hybrid DFT (HSE06) run on Al2Ir2Ru2TiZr (space group P-4m2, #115) finished: volume = 14.5 Å³/atom
r²SCAN+rVV10 run on NaSi2N3 (space group Cmc21, #36) finished: volume = 10.5 Å³/atom; vs observed: volume = 10.59 Å³/atom (293 K, diffraction)